Simulation summary

Crystal	Symmetry	Theory	B_0 [GPa]	measured
In2WO6	P321, no. 150	r2SCAN+rVV10	171	-
V3O4	I4132, no. 214	r2SCAN	162	-
ZnMn3O4	I-42m, no. 121	r2SCAN	127	-
Cu3Be2O5	P-4m2	r2SCAN+U	188	-
Sr7Sn(BO3)6	R-3	r2SCAN	69	-
Fe13Sn3	Pm-3m	r2SCAN	142	-
Ca7La2Sm2O9	I4/mmm, no. 139	r2SCAN	90	-
antifluorite dirhodium phosphide	-	r2SCAN	247	-
BeMoO3	P21, no. 4	r2SCAN	246	-
CsCuHfS3	Pnma, no. 62	r2SCAN	42	-
CsFeO2	C2/c, no. 15	r2SCAN+U	28	-
LaMn2GeSi	I4mm, no. 107	r2SCAN	83	-
Mg5Te4S	I-4m2, no. 119	r2SCAN+rVV10	42	-
Pd3TiS4	Pm-3n, no. 223	PBEsol	128	-
LaLuMgAl	F-43m, no. 216	r2SCAN	52	-
LiTa3N4	Pmma, no. 51	r2SCAN	292	-
MnGa4	Im-3m	r2SCAN	89	-
LiNbO3-type MgTiO3	R3c	r2SCAN	176	MgTiO3 (R-3): bulk modulus = 161 GPa (single crystal, high-pressure single-crystal X-ray diffraction)
TaMoMn2	Fm-3m, no. 225	r2SCAN	267	-
Cu3GeSi2O9	Pmma, no. 51	r2SCAN+U	50	-
MoAsO4	P21/c, no. 14	r2SCAN+U	61	-
YFeC	P42/mmc	PBEsol	142	-
LiGeSe	C2/c, no. 15	r2SCAN+rVV10	34	-
Ag6Au2Te3S	C2, no. 5	r2SCAN+rVV10	57	-